TaNbCN (R3m) was studied in r2SCAN, where its resistivity from phonons at 300 K (in the basal plane) equals 23.12 μΩ cm, its resistivity from phonons at 300 K (along c) equals 66.48 μΩ cm, its electron-phonon coupling constant λ equals 0.944 and its electrons' mean free path at 300 K equals 3.166 nm.
LaTi2Si2N (I4/mmm) was studied in r2SCAN, where its resistivity from phonons at 300 K (in the basal plane) equals 113.5 μΩ cm, its resistivity from phonons at 300 K (along c) equals 94.48 μΩ cm, its electron-phonon coupling constant λ equals 0.853 and its electrons' mean free path at 300 K equals 1.641 nm.
Within r2SCAN, ZrRuAu2 intermetallic (P4/mmm) is found to have a resistivity from phonons at 300 K (in the basal plane) of 17.63 μΩ cm, a resistivity from phonons at 300 K (along c) of 20.34 μΩ cm, an electron-phonon coupling constant λ of 0.142 and an electrons' mean free path at 300 K of 39.32 nm.
BaYAu2 intermetallic (P4/mmm) (constrained to the BaCaAu2 lattice) was studied in PBEsol, where its resistivity from phonons at 300 K (in the basal plane) equals 28.97 μΩ cm, its resistivity from phonons at 300 K (along c) equals 27.03 μΩ cm, its electron-phonon coupling constant λ equals 0.504 and its electrons' mean free path at 300 K equals 4.905 nm.
Within r2SCAN, ScRhPt2 intermetallic (P4/mmm) is found to have a resistivity from phonons at 300 K (in the basal plane) of 12.18 μΩ cm, a resistivity from phonons at 300 K (along c) of 12.86 μΩ cm, an electron-phonon coupling constant λ of 0.363 and an electrons' mean free path at 300 K of 7.418 nm.
Within r2SCAN, yttrium nickel gold carbide (Y2NiAuC) (P4/mmm) is found to have a resistivity from phonons at 300 K (in the basal plane) of 33.55 μΩ cm, a resistivity from phonons at 300 K (along c) of 14.41 μΩ cm, an electron-phonon coupling constant λ of 0.427 and an electrons' mean free path at 300 K of 5.325 nm.
Hf2Ta2Al3 intermetallic (P6/mmm) was studied in r2SCAN, where its resistivity from phonons at 300 K (in the basal plane) equals 49.07 μΩ cm and its electrons' mean free path at 300 K equals 4.250 nm.
calcium copper gold nitride (Ca2CuAuN) (P4/mmm) was studied in r2SCAN, where its resistivity from phonons at 300 K (in the basal plane) equals 28.77 μΩ cm, its resistivity from phonons at 300 K (along c) equals 8.644 μΩ cm, its electron-phonon coupling constant λ equals 0.282 and its electrons' mean free path at 300 K equals 9.843 nm.
Within PBEsol, SrZn (R-3m) is found to have a resistivity from phonons at 300 K (in the basal plane) of 33.80 μΩ cm, a resistivity from phonons at 300 K (along c) of 34.66 μΩ cm, an electron-phonon coupling constant λ of 0.389 and an electrons' mean free path at 300 K of 6.895 nm.
RhCu5 intermetallic (P4/mmm) (constrained to the AuCu5 lattice) was studied in PBEsol, where its resistivity from phonons at 300 K (in the basal plane) equals 8.585 μΩ cm, its resistivity from phonons at 300 K (along c) equals 13.72 μΩ cm, its electron-phonon coupling constant λ equals 0.255 and its electrons' mean free path at 300 K equals 10.97 nm.
calcium gold silicide (CaAuSi) (P4/nmm) (constrained to the CaRhSi lattice) was studied in r2SCAN, where its resistivity from phonons at 300 K (in the basal plane) equals 38.21 μΩ cm, its resistivity from phonons at 300 K (along c) equals 99.26 μΩ cm, its electron-phonon coupling constant λ equals 0.470 and its electrons' mean free path at 300 K equals 4.247 nm.
Within r2SCAN, yttrium zirconium niobium germanide (YZrNb2Ge2) (P4mm) is found to have a resistivity from phonons at 300 K (in the basal plane) of 36.14 μΩ cm, a resistivity from phonons at 300 K (along c) of 50.73 μΩ cm, an electron-phonon coupling constant λ of 0.397 and an electrons' mean free path at 300 K of 4.278 nm.
Within PBEsol, zirconium tantalum boride (ZrTaB4) (P6/mmm) (1:1 superlattice) is found to have a resistivity from phonons at 300 K (in the basal plane) of 5.348 μΩ cm, a resistivity from phonons at 300 K (along c) of 6.586 μΩ cm, an electron-phonon coupling constant λ of 0.351 and an electrons' mean free path at 300 K of 16.53 nm.
La2AuO2 (I4/mmm) was studied in r2SCAN, where its resistivity from phonons at 300 K (in the basal plane) equals 17.92 μΩ cm, its resistivity from phonons at 300 K (along c) equals 1343 μΩ cm, its electron-phonon coupling constant λ equals 0.258 and its electrons' mean free path at 300 K equals 10.72 nm.
TaNi6Zn intermetallic (P-6m2) was studied in r2SCAN, where its resistivity from phonons at 300 K (in the basal plane) equals 31.05 μΩ cm, its resistivity from phonons at 300 K (along c) equals 20.08 μΩ cm, its electron-phonon coupling constant λ equals 0.157 and its electrons' mean free path at 300 K equals 11.99 nm.
Within r2SCAN, magnesium platinum gallium silicide (Mg4Pt2GaSi) (P-6m2) is found to have a resistivity from phonons at 300 K (in the basal plane) of 5.102 μΩ cm, a resistivity from phonons at 300 K (along c) of 151.4 μΩ cm, an electron-phonon coupling constant λ of 0.172 and an electrons' mean free path at 300 K of 27.63 nm.
SrZn2Al2 (I4/mmm) was studied in r2SCAN, where its resistivity from phonons at 300 K (in the basal plane) equals 9.727 μΩ cm, its resistivity from phonons at 300 K (along c) equals 12.93 μΩ cm, its electron-phonon coupling constant λ equals 0.344 and its electrons' mean free path at 300 K equals 12.62 nm.
Within PBEsol, scandium tantalum boride (ScTaB4) (P6/mmm) (constrained to the ScVB4 lattice) is found to have a resistivity from phonons at 300 K (in the basal plane) of 5.183 μΩ cm, a resistivity from phonons at 300 K (along c) of 9.165 μΩ cm, an electron-phonon coupling constant λ of 0.172 and an electrons' mean free path at 300 K of 34.39 nm.
Cu3In intermetallic (P63/mmc) was studied in PBEsol, where its resistivity from phonons at 300 K (in the basal plane) equals 5.860 μΩ cm, its resistivity from phonons at 300 K (along c) equals 4.479 μΩ cm, its electron-phonon coupling constant λ equals 0.300 and its electrons' mean free path at 300 K equals 15.72 nm.
YB2C2 (P4/mbm) was studied in PBEsol, where its resistivity from phonons at 300 K (in the basal plane) equals 15.11 μΩ cm, its resistivity from phonons at 300 K (along c) equals 14.87 μΩ cm, its electron-phonon coupling constant λ equals 0.433 and its electrons' mean free path at 300 K equals 10.96 nm. Measurements on it find an electron–phonon coupling constant of 0.4 (polycrystal, by McMillan's formula, McMillan formula with Tc = 1.0 K).
Y3AuCu2 intermetallic (P4/mmm) was studied in r2SCAN, where its resistivity from phonons at 300 K (in the basal plane) equals 23.88 μΩ cm, its resistivity from phonons at 300 K (along c) equals 30.12 μΩ cm, its electron-phonon coupling constant λ equals 0.478 and its electrons' mean free path at 300 K equals 5.302 nm.
calcium rhodium aluminum silicide (CaRhAl4Si2) (P4/mmm) (constrained to the SrRhAl4Si2 lattice) was studied in PBEsol, where its resistivity from phonons at 300 K (in the basal plane) equals 22.46 μΩ cm, its resistivity from phonons at 300 K (along c) equals 40.07 μΩ cm, its electron-phonon coupling constant λ equals 0.306 and its electrons' mean free path at 300 K equals 10.57 nm.
hafnium ruthenium cobalt phosphide (HfRuCoP2) (I-4m2) was studied in r2SCAN, where its resistivity from phonons at 300 K (in the basal plane) equals 58.57 μΩ cm, its resistivity from phonons at 300 K (along c) equals 23.84 μΩ cm, its electron-phonon coupling constant λ equals 0.701 and its electrons' mean free path at 300 K equals 3.435 nm.
zirconium silicide (Zr2Si) (I4/mcm) was studied in PBEsol, where its resistivity from phonons at 300 K (in the basal plane) equals 28.77 μΩ cm, its resistivity from phonons at 300 K (along c) equals 11.54 μΩ cm and its electrons' mean free path at 300 K equals 9.794 nm. When it is measured, the resistivity is 49.4 μΩ cm (tetragonal).
Within PBEsol, YZr2Au intermetallic (P4mm) (constrained to the YZr2Ni lattice) is found to have a resistivity from phonons at 300 K (in the basal plane) of 49.60 μΩ cm, a resistivity from phonons at 300 K (along c) of 59.08 μΩ cm, an electron-phonon coupling constant λ of 0.778 and an electrons' mean free path at 300 K of 2.833 nm.
Within PBEsol, NiAu3 (P4/mmm) is found to have a resistivity from phonons at 300 K (in the basal plane) of 3.207 μΩ cm, a resistivity from phonons at 300 K (along c) of 3.145 μΩ cm, an electron-phonon coupling constant λ of 0.101 and an electrons' mean free path at 300 K of 32.54 nm.
zirconium titanium boride (ZrTiB4) (P6/mmm) (2:2 superlattice) was studied in r2SCAN, where its resistivity from phonons at 300 K (in the basal plane) equals 5.997 μΩ cm, its resistivity from phonons at 300 K (along c) equals 8.515 μΩ cm, its electron-phonon coupling constant λ equals 0.135 and its electrons' mean free path at 300 K equals 37.81 nm.
SrAlSi (P4/nmm) (on the lattice of CaAlSi) was studied in r2SCAN, where its resistivity from phonons at 300 K (in the basal plane) equals 27.47 μΩ cm, its resistivity from phonons at 300 K (along c) equals 60.68 μΩ cm, its electron-phonon coupling constant λ equals 0.503 and its electrons' mean free path at 300 K equals 4.734 nm.
Au (Fm-3m) (+3% biaxial strain in the (111) plane) was studied in PBEsol, where its resistivity from phonons at 300 K (in the basal plane) equals 2.845 μΩ cm, its resistivity from phonons at 300 K (along c) equals 2.446 μΩ cm, its electron-phonon coupling constant λ equals 0.192 and its electrons' mean free path at 300 K equals 32.75 nm. As measured, unstrained Au (Fm-3m) has a resistivity of 2.35 μΩ cm (DC) and an electron–phonon coupling constant of 0.13 (femtosecond pump-probe reflectivity). As measured, unstrained Au (fcc, Fm-3m) has a resistivity of 2.4 μΩ cm (293 K).
niobium carbide (Nb2C) (P-3m1) was studied in PBEsol, where its resistivity from phonons at 300 K (in the basal plane) equals 35.98 μΩ cm, its resistivity from phonons at 300 K (along c) equals 33.95 μΩ cm, its electron-phonon coupling constant λ equals 0.414 and its electrons' mean free path at 300 K equals 6.969 nm. Experimentally, Nb2C (hcp, P63/mmc) has a resistivity of 65 μΩ cm (298 K).
Mg3LaAl8 (P3m1) was studied in r2SCAN, where its resistivity from phonons at 300 K (in the basal plane) equals 18.13 μΩ cm, its resistivity from phonons at 300 K (along c) equals 38.65 μΩ cm, its electron-phonon coupling constant λ equals 0.350 and its electrons' mean free path at 300 K equals 9.329 nm.
Within PBEsol, Mg7Zn intermetallic (P-6m2) is found to have a resistivity from phonons at 300 K (in the basal plane) of 8.129 μΩ cm, a resistivity from phonons at 300 K (along c) of 6.736 μΩ cm, an electron-phonon coupling constant λ of 0.314 and an electrons' mean free path at 300 K of 15.74 nm.